{"compound": "ε-FeSi", "space_group": "P213", "method": "HSE06", "calculated widest gap in the density of states around EF [eV]": 1.508, "calculated energy separation between the highest filled and lowest empty states [eV]": 1.508, "experiment": "band gap 0.07 eV (cubic B20, single crystal, infrared reflectivity)"}
{"compound": "NbRuCo4", "space_group": "F-43m", "method": "MGGAC", "electronic density of states near the Fermi level (within about 0.4 eV) [states/eV per atom]": 0.932, "spin polarization around the Fermi energy [%]": -48.46, "largest on-site spin moment [μB]": 1.857}
{"compound": "Al2YBiO6", "space_group": "Cm", "method": "PBEsol", "CBM effective mass [m0]": 0.51}
{"compound": "MgCd2S3", "space_group": "Cmc21", "system": "(010) slab, film thickness 3.5 Å", "method": "optPBE-vdW", "ionisation energy [eV]": 6.13}
{"compound": "La2Ti2SiO9", "space_group": "C2/m", "system": "Sn_Ti center (site 1 of 2), 1/4 substitution", "method": "r²SCAN+rVV10", "remark": "doubtful: it includes the strain energy of another functional's geometry", "substitution energy [eV]": 5.11}
{"compound": "ordered In2.5Ga0.5N2As", "space_group": "Cm", "method": "r2SCAN", "a [Å]": 19.54, "cell length b [Å]": 3.709, "c lattice constant [Å]": 6.124}
{"compound": "cubic SrTiO3", "space_group": "Pm-3m", "system": "Lu_Ti center, 1/8 substitution", "method": "TPSS", "remark": "doubtful: it includes the strain energy of another functional's geometry", "substitution energy [eV]": 2.38}
{"compound": "ordered Mg0.25Cd0.25Zn0.5Te", "space_group": "R3m", "system": "(11-20) slab, film thickness 11.0 Å", "method": "HSE06", "calculated band gap Eg [eV]": 2.51}